Computed values

Compound  Space group  System  Method  Remark  Electron affinity [eV]  measured
Cs4TlCl5(110)  I4  thickness t = 15.1 Å  N12  -  1.12  -
In3GaPAs3  Cm  (010) surface, 10.5 Å film  HSEsol  -  3.96  -
CsLiSeO4(110)  F-43m  thickness t = 11.5 Å  r²SCAN  -  1.99  -
ε-InSe  -  nanosheet, thickness of 2 layers  LDA  -  4.85  InSe (layered, R3m): electron affinity = 4.45 eV (few layers)
Sb6S2Se2Te5  C2/m  nanosheet, thickness of 2 layers  GAM  -  4.26  -
SrI2  R-3m  nanosheet, thickness 1 layer  rVV10  -  2.85  -
ZnV2O6(110)  Amm2  thickness t = 7.4 Å  HISS  -  5.15  -
NaGeP  P63mc  (10-10) surface, 12.5 Å film  r2SCAN+rVV10  -  3.52  -
GaAl4N5  Immm  (001) surface, 21.7 Å film  LAK  -  3.05  -
ordered In0.6Al0.4P(100)  C2  thickness t = 4.5 Å  r²SCAN  -  4.57  -
RaRhF6(11-20)  R-3m  thickness t = 3.8 Å  HSE06  -  5.93  -
Ga3PAs2  C2221  (110) surface, 5.3 Å film  WC  doubtful: the cells may differ in a second way, such as a distortion that only some of them made, so their differences needn't come from the stated change  3.45  -
Cs4RuO4  -  (010) slab, ca. 13 Å thick, in the ordered crystal's own setting  r²SCAN  -  2.71  -
BeZnTe2(010)  Pna21  thickness t = 4.1 Å  PBEsol+U  -  3.15  -
CaMgP  I4/mmm  (100) surface, 4.1 Å film  HSE06  -  2.37  -
HfZr2S6  -  Sb_Hf center in a sheet, substituted fraction x = 1/4  r²SCAN  -  6.18  -
RhAlCl6  -  Pt_Rh center in a sheet, substituted fraction x = 1/4  HSE06  -  4.93  -
FrLuS2  -  (11-20) film, about 8 Å thick (on the ordered crystal's own axes), with Rb for the outermost Fr  HISS  -  1.69  -
ordered In0.5Ga0.5P0.5As0.5(010)  Pmm2  thickness t = 18.3 Å  r²SCAN  -  4.21  -
ordered W0.5Mo0.5S0.5Se1.5  -  V_Se⁰ center (site 2 of 3) in a sheet, simulation box of 36 atoms  r2SCAN+D3(BJ)-ATM  doubtful  4.56  -
TiSnPtS6  R3  nanosheet, thickness of 2 layers  LDA  doubtful: the cells may differ in a second way, such as a distortion that only some of them made, so their differences needn't come from the stated change  5.94  -
PrAlH6(11-20)  R-3m  thickness t = 9.4 Å  HSE06  -  3.06  -
CaPuO4  R-3m  (11-20) surface, 3.8 Å film  PBEsol  -  3.91  -
CsNiBr3(11-20)  P63/mmc  thickness t = 14.8 Å  LDA  -  4.76  -